Crystal & Symmetry & System & Theory & Atomic volume [Å³ per atom] & experiment \\
\hline
RbCsBr2 & R-3m & - & DFT-HSE06 & 45.9 & - \\
LaAuZnAs2 & P3m1 & - & r²SCAN+D3(BJ)-ATM & 22.5 & - \\
MgZnO2 & P4/mmm & - & DFT-r2SCAN & 9.5 & - \\
MgCd2Te3 & Cmc2_1 & uniaxially strained by -0.75% along [001] & TM & 33.9 & - \\
Sc2InN & C2/m & - & DFT-HSE06 & 17.1 & - \\
LiBeP & P4/nmm & +1.5% uniaxial strain along [001] & DFT-PBEsol & 12.9 & unstrained LiBeP (P4/nmm): volume = 13.15 Å³/atom (diffraction) \\
TaSe2H & R3m & - & HSE06+D3 & 16.9 & - \\
zinc-blende indium monophosphide & - & ε_biax = -1.5% in the (110) plane & DFT (LDA) & 24.6 & unstrained InP (F-43m): volume = 25.41 Å³/atom (diffraction) \\
ditantalum pentoxide & Pmmn & under 10 GPa & DFT-r2SCAN & 13.3 & Ta2O5 (Pmmm) at ambient pressure: volume = 12.73 Å³/atom (diffraction) \\
Ga2TeSe & R3m & - & optB88-vdW & 28.7 & - \\
Fe3Zn & R-3m & - & DFT-PBEsol & 11.5 & - \\
Al4B2As3Sb3 & P3m1 & - & DFT-PBEsol & 22.7 & - \\
aluminium orthovanadate & Fd-3m & - & PET-MAD-S 1.6 (machine-learned potential) & 10.9 & - \\
CsK3SSe & R3m & - & DFT-PBEsol & 37.6 & - \\
BaSr2CaSe4 & Cmmm & - & DFT (LDA) & 29.0 & - \\
CaCdSi & P4/nmm & - & DFT (LDA) & 21.9 & - \\
ZrTi3Ta4Si4 & Amm2 & - & PET-OMAD-S (machine-learned potential) & 16.7 & - \\
Pb5Se4Te & R-3m & ε_biax = +2% in the (0001) plane & DFT (LDA) & 29.1 & - \\
Na3AgI3Br & Pm-3m & - & DFT-r2SCAN & 30.5 & - \\
ScNb2B6 & P6/mmm & - & DFT (LDA) & 9.0 & - \\
CdI2-type stannic selenide & - & uniaxially strained by +3% along [11-20] & r²SCAN+D3(BJ) & 26.6 & unstrained SnSe2 (P-3m1): volume = 25.74 Å³/atom (diffraction) \\
Ta3Ru & Pm-3n & - & DFT-PBEsol & 16.7 & - \\
ZnHgPb2O6 & R3 & - & MACE-MPA-0 (machine-learned potential) & 13.8 & - \\
diyttrium triselenide & P2_1/m & - & DFT-PBEsol & 28.3 & - \\